Calculated properties

KLi5Se3 (potassium lithium selenide) [Imm2, no. 44] by r²SCAN+rVV10 (remark: without LO-TO splitting) -> top zone-centre optical mode 527 cm-1
CaPbHgO4 (calcium lead mercury oxide) [P2/m, no. 10] by DFT-r2SCAN (remark: without LO-TO splitting) -> top zone-centre optical mode 532 cm-1
CuScSe2 (copper scandium selenide) [P3m1, no. 156] by DFT-r2SCAN (remark: without LO-TO splitting) -> top zone-centre optical mode 268 cm-1
Ca6BiAsN2 [Fm-3m, no. 225] by DFT-r2SCAN (remark: without LO-TO splitting) -> top zone-centre optical mode 443 cm-1
ScCl3 (scandium trichloride) [R-3, no. 148] by r²SCAN+rVV10 (remark: without LO-TO splitting) -> top zone-centre optical mode 358 cm-1
CsCuMg2Te3 (cesium copper magnesium telluride) [Ama2, no. 40] by r²SCAN+rVV10 (remark: without LO-TO splitting) -> top zone-centre optical mode 313 cm-1
NbOCl3 (niobium oxide trichloride) [P-421m, no. 113] by r²SCAN+rVV10 (remark: without LO-TO splitting) -> top zone-centre optical mode 648 cm-1
CaI3(SCN) [P-1, no. 2] by r²SCAN+rVV10 (remark: without LO-TO splitting) -> top zone-centre optical mode 2172 cm-1
TlPbAcCl6 (thallium lead actinium chloride) [Imm2, no. 44] by r²SCAN+rVV10 (remark: without LO-TO splitting) -> top zone-centre optical mode 221 cm-1
BiB3O6 (BIBO) [Pca21, no. 29] by DFT-HSE06 (remark: without LO-TO splitting) -> top zone-centre optical mode 1351 cm-1; vs experimental value: BiB3O6 (C2): highest zone-centre phonon = 1484 cm⁻¹ (single crystal, 300 K, polarized infrared reflectivity)
Li4TeO5 [P-1, no. 2] by DFT-HSE06 (remark: without LO-TO splitting) -> top zone-centre optical mode 765 cm-1
CoP2 (cobalt diphosphide) [P21/c, no. 14] by DFT-PBEsol (remark: without LO-TO splitting) -> top zone-centre optical mode 488 cm-1
Ba3Ga3SbSi2O14 [P321, no. 150] by DFT-r2SCAN (remark: without LO-TO splitting) -> top zone-centre optical mode 997 cm-1
NaBeN (sodium beryllium nitride) [Cmce, no. 64] by DFT-r2SCAN (remark: without LO-TO splitting) -> top zone-centre optical mode 1002 cm-1
Rb2LiLaF6 (rubidium lithium lanthanum fluoride) [Fm-3m, no. 225] by DFT-r2SCAN (remark: without LO-TO splitting) -> top zone-centre optical mode 474 cm-1
ThZnSbP [P3m1, no. 156] by DFT-HSE06 (remark: without LO-TO splitting) -> top zone-centre optical mode 301 cm-1
NaAlSiTe4 [I222, no. 23] by r²SCAN+rVV10 (remark: without LO-TO splitting) -> top zone-centre optical mode 381 cm-1
Mg2TiSiO6 [R3, no. 146] by DFT-r2SCAN (remark: without LO-TO splitting) -> top zone-centre optical mode 739 cm-1
Zr2Te4O11Br2 [P-1, no. 2] by r²SCAN+rVV10 (remark: without LO-TO splitting) -> top zone-centre optical mode 917 cm-1
RbSb3Se5 [Pnma, no. 62] by r²SCAN+rVV10 (remark: without LO-TO splitting) -> top zone-centre optical mode 211 cm-1
CsAl2S3Br [C2, no. 5] by r²SCAN+rVV10 (remark: without LO-TO splitting) -> top zone-centre optical mode 552 cm-1
scheelite-type lead molybdenum oxide by DFT-r2SCAN (remark: without LO-TO splitting) -> top zone-centre optical mode 884 cm-1; vs experimental value: highest zone-centre phonon = 876 cm⁻¹ (tetragonal wulfenite, powder, Raman spectroscopy)
TlCuThTeSe2 [Cmcm, no. 63] by r²SCAN+rVV10 (remark: without LO-TO splitting) -> top zone-centre optical mode 185 cm-1
Bi2ZnO3Cl2 [Pnma, no. 62] by r²SCAN+D4 (remark: without LO-TO splitting) -> top zone-centre optical mode 735 cm-1